DFT results

According to r2SCAN, the (100) face of PdAuSn8 [C222, no. 21] (9.9 Å thick film) has a work function of 4.4 eV.

According to PBEsol, the (11-20) face of InAuNiSn [P3m1, no. 156] (4.1 Å thick film) has a work function of 4.3 eV.

According to WC, the (0001) face of 2H-silver (11.8 Å thick film) has a work function of 4.6 eV. When Ag (Fm-3m) is measured, the work function is 4.7 eV (photoelectric).

According to PBEsol, the (010) face of FeNiB2 [Amm2, no. 38] (5.7 Å thick film) has a work function of 4.8 eV.

According to LDA, a film, in (001) orientation, of WMo2 (approx. thickness: 13 Å, orientation: {110} (parent cubic basis)) has a work function of 5.1 eV.

According to PBE, the (10-10) surface of Hf2InC MAX phase [P63/mmc] (5.8 Å film) has a work function of 4.2 eV.

According to PBE, the (100) face of Au3In [Pmmn, no. 59] (7.1 Å thick film) has a work function of 4.6 eV.

At the PBEsol level, the (110) surface of RuIr [P4/mmm] (3.8 Å film) shows a work function of 5.5 eV.

At the PBE level, a sheet of HfSTe [P3m1] (4 layers) (remark: doubtful) shows a work function of 5.0 eV.

According to PBEsol, the (100) face of C11b Hf2Cu (7.8 Å thick film) has a work function of 3.6 eV.

At the PBEsol level, the (001) face of nickel monosilicide [Pmmn, no. 59] (14.0 Å thick film) shows a work function of 4.6 eV. When NiSi (Pnma) is measured, the work function is 4.84 eV.

According to LDA, an ultrathin sheet of GeSSe [P3m1, no. 156] (thickness of 3 layers) (remark: doubtful) has a work function of 5.7 eV.

According to optB88-vdW, the (10-10) face of platinum diantimonide [P-3m1, no. 164] (13.8 Å thick film) has a work function of 4.7 eV.

According to PW91, the (001) face of FeSi-type cobalt monosilicide (6.6 Å thick film) has a work function of 4.6 eV. Measurements on CoSi (P213) find a work function of 4.87 eV (polycrystal).

At the PBEsol level, the (11-20) face of 3R-calcium disilicide [R-3m, no. 166] (5.7 Å thick film) shows a work function of 2.8 eV.

According to vdW-DF-cx, an ultrathin sheet of 2H-tantalum disulfide (1-layer-thick film) has a work function of 6.0 eV. In experiments on TaS2 (P63/mmc), the work function is 5.6 eV.